Calculated properties

- tetragonal Mg$_2$AgInSe$_4$ (space group I-42m, no. 121), (100) in-plane biaxial strain of +0.75%: r²SCAN static permittivity 8.2
- monoclinic ZrTa$_2$NbSi$_2$ (space group Cm, no. 8): HSE06 density of states within about 0.2 eV of the Fermi level 0.475 states/eV per atom
- hexagonal ScNb$_3$Zr$_2$ (space group P-62m, no. 189), at the lattice parameters of ScHf$_3$Zr$_2$: r²SCAN lowest optical phonon at the zone centre (negative if imaginary) -35.54 cm⁻¹
- SrSnTe2 (space group Cm): MN15-L mean electron mass 0.34 m_e
- tetragonal Zr$_6$WPt (space group I4/mmm, no. 139), at the lattice parameters of Nb$_6$WPt: r2SCAN+D3(BJ)+SOC density of states within about 0.2 eV of the Fermi level 0.986 states/eV per atom
- Li6S2Se (space group I4/mmm): r²SCAN volume 16.1 Å³/atom
- trigonal Pd$_2$In$_3$ (space group P-3m1, no. 164), +2.4% [0001] uniaxial strain, lateral dimensions fixed: HSE06 (remark: doubtful: the k-mesh, or the interpolation on it, may be too coarse; without LO-TO splitting) top optical phonon 160 cm-1
- SrPt3Al2 (space group P6/mmm), on the lattice of LaPt3Al2: HSE06 theoretical band gap 0.00 eV
- rhombohedral Si$_4$GePt$_3$ (space group R3, no. 146): r²SCAN theoretical band gap 0.00 eV
- orthorhombic CuSn$_4$ (space group Ccce, no. 68): r²SCAN lowest optical phonon at the zone centre (negative if imaginary) 36.16 cm⁻¹
- BeCdZn2O4 (space group R3m): r²SCAN volume 11.5 Å³/atom
- hexagonal NiAl$_2$ (space group P-62m, no. 189), at the lattice parameters of IrAl$_2$: AM05 density of states within about 0.2 eV of the Fermi level 0.386 states/eV per atom
- LiS8 (space group P-1), at 6 GPa: SCAN+rVV10 volume 17.8 Å³/atom
- orthorhombic B$_4$PAs$_2$Sb (space group Pmm2, no. 25), (100) in-plane biaxial strain of +0.5%: SCAN+rVV10 volume 14.2 Å³/atom
- tetragonal CdAl$_2$O$_4$ (space group P-42m, no. 111): r²SCAN density 4.179 g/cm³, mean distance to the nearest neighbour 1.833 Å, lattice constant a 4.223 Å, lattice constant c 5.132 Å, mean distance from the Al site to its 4 nearest neighbours 1.773 Å
- trigonal Ti$_2$CN$_4$ (space group P-3m1, no. 164): r2SCAN+SOC volume 10.5 Å³/atom
- In3GaP4 (space group P-4m2), on the lattice of In3GaAs4: HISS theoretical smallest direct gap 1.213 eV; vs lab value: In0.75Ga0.25P (P63mc): band gap 1.6 eV (nanostructure, 10 K, photoluminescence assigned to band-to-band emission)
- stishovite (SiO$_2$) (space group P4$_2$/mnm, no. 136): GW (G0W0 from PBEsol) theoretical band gap 8.23 eV; vs lab value: optical gap 8.75 eV (single crystal, 290 K, optical absorption threshold)
- Hg2Zn2Se3Te (space group Pm): LDA volume 26.2 Å³/atom
- monoclinic CuHg$_2$AlSe$_3$S (space group Cm, no. 8): r²SCAN mean distance from S to its 4 nearest neighbours 2.436 Å, mean distance from Se to its 4 nearest neighbours 2.548 Å
- hexagonal AuCuIn$_2$O$_4$ (space group P-6m2, no. 187), at 4 GPa: r²SCAN theoretical smallest direct gap 1.199 eV
- orthorhombic BeHg$_2$O$_3$ (space group Imm2, no. 44): MACE-MPA-0+D3(BJ) (machine-learned potential) bulk modulus 117 GPa
- trigonal Li$_2$ZrP$_2$ (space group P-3m1, no. 164): WC (remark: without LO-TO splitting) top optical phonon 442 cm-1
- tetragonal MoCr$_7$ (space group I4/mmm, no. 139), (001) in-plane biaxial strain of -2%: r²SCAN lattice constant a 3.987 Å, lattice constant c 11.67 Å, density 8.236 g/cm³, mean distance to the nearest neighbour 2.454 Å, shortest distance from Mo to its first shell of neighbours 2.496 Å, longest distance from Mo to its first shell of neighbours 2.496 Å
- GaAl4P5 (space group I-4): r²SCAN volume 20.5 Å³/atom
- rhombohedral ordered Sn$_{0.5}$Si$_{0.5}$Pb (space group R3m, no. 160): r²SCAN density of states within about 0.4 eV of the Fermi level 0.163 states/eV per atom, shear modulus (Hill average) 19.98 GPa, Young's modulus (Hill average) 51.30 GPa, elastic constant C11 68.40 GPa, elastic constant C12 24.95 GPa, elastic constant C13 24.09 GPa
- AlPO4 (space group P21), +1.2% biaxial strain in the (001) plane: r2SCAN+D3(BJ)-ATM volume 15.1 Å³/atom; vs lab value: unstrained AlPO4 (P3121): volume 12.86 Å³/atom (diffraction)
- monoclinic Hg$_3$SSe$_2$ (space group Cc, no. 9): M06-SX theoretical band gap 0.23 eV
- orthorhombic BaPdZn$_2$Ge (space group Imm2, no. 44), at 2 GPa: vdW-DF-cx density of states within about 0.2 eV of the Fermi level 0.389 states/eV per atom
- AgAlTe2 (space group Pmn21), -0.8% biaxial strain in the (100) plane: r²SCAN lowest optical phonon at the zone centre (negative if imaginary) 21.03 cm⁻¹
- tetragonal MnFe$_2$Co$_3$ (space group P4/mmm, no. 123), (110) in-plane biaxial strain of +1.2%: BLYP net moment 2.29 μB/atom
- tetragonal Pb$_5$C$_4$Ge (space group I-4m2, no. 119), (001) in-plane biaxial strain of +1%: PET-OMat-S (machine-learned potential) volume 21.9 Å³/atom